GGA-PBE predicts that Ga5AlN6 in P31m, #157 (ε_biax = +0.75% in the (0001) plane) has a calculated energy gap of 2.02 eV.
HSE gives TiSi2C3 in P6_3mc, #186 a calculated energy gap of 1.91 eV.
HSE06@PBE predicts that ordered Mg0.25Zn0.75O in P3m1, #156 has a calculated energy gap of 2.99 eV. In the lab, Mg0.25Zn0.75O (alloy, wurtzite, P63mc) shows a band gap of 3.8 eV (film, 300 K, optical absorption).
LDA predicts that MgTiS3 in P1, #1 has a calculated energy gap of 0.18 eV.
WC gives BaMn2P2 in P-3m1 a calculated energy gap of 0.00 eV.
GW (G₀W₀@PBE) predicts that ordered Ga0.5Al0.5BN2 in Amm2, #38 ([100] axis strained by +2%, remaining dimensions unchanged) has a calculated energy gap of 4.43 eV.
LAK predicts that Ta3AlC2 MAX phase (ε_biax = +3.6% in the (0001) plane) has a calculated energy gap of 0.00 eV.
HSE06+D3(BJ)-ATM predicts that pyrite-type PtP2 has a calculated energy gap of 1.81 eV.
GGA-PBE predicts that Sb4GaVO10 in Cm, #8 (ε_biax = -1.6% in the (001) plane) has a calculated energy gap of 2.00 eV.
r²SCAN gives PTaO4 in Cmmm, #65 (remark: doubtful: so small a gap may close between the k-points) a calculated energy gap of 0.05 eV.
LDA predicts that ZnAl2GeO6 in P-6m2, #187 (at a pressure of 1.5 GPa) has a calculated energy gap of 0.00 eV.
rSCAN predicts that GeSiO4 in Cmmm (+2.4% uniaxial strain along [001]) has a calculated energy gap of 3.62 eV.